We ran EDIP (force field) on carborundum (SiC) (space group P3m1, #156) (+3% axial strain in the [0001] direction) and found that its average volume per atom is 10.6 Å^3/atom. In experiments on unstrained SiC (R3m), the volume is 10.33 Å³/atom (diffraction). When TiSiC2 (space group P3m1) is calculated with MACE-MPA-0+D3(BJ) (machine-learned potential), the average volume per atom is 11.6 Å^3/atom.